crystal; space group; case; theory; remark; result; experiment
manganese distannide; I4/mcm; under uniaxial strain of +2.4% in the [001] direction, other dimensions fixed; v2-sregTM; -; magnetic moment per atom 0.75 μB/atom; -
rubidium vanadium nitride RbVN₂; Fd3̄m; lattice parameters set to CsVN₂ values; DFT (LDA); doubtful; hole eff. mass (directional harmonic avg.) 0.252 m0; -
manganese palladium nitride MnPdN₂; I4̄2d; -; DFT-r2SCAN; -; density of states N(E) averaged over approximately E_F ± 0.2 eV 0.775 states/eV per atom; -
Tl2VSCl5; I4mm; -; rMS-RPBEl; -; ΔE_f -0.86 eV atom⁻¹; -
strontium lanthanum aluminate; I4mm; -; DFT-r2SCAN; -; total (electronic + ionic) dielectric constant 19.7; SrLaAlO4 (tetragonal, I4/mmm): static permittivity 16.8 (approximate)
platinum; Im3̄m; -; AM05; -; average volume per atom 15.1 Å^3/atom; Pt (Fm-3m): volume 15.09 Å³/atom (diffraction)
zinc telluride; P6₃mc; +2% biaxial strain parallel to (0001), zero out-of-plane strain; bond-order (force field); -; "elastic strain energy 8.324 meV/atom; direction-averaged in-plane stress σ_ip (positive for tension) 2.262 GPa"; -
hafnium titanium nickel silicide Hf₂TiNiSi₄; Pmm2; -; MS2; -; density of states N(E) averaged over approximately E_F ± 0.2 eV 0.436 states/eV per atom; -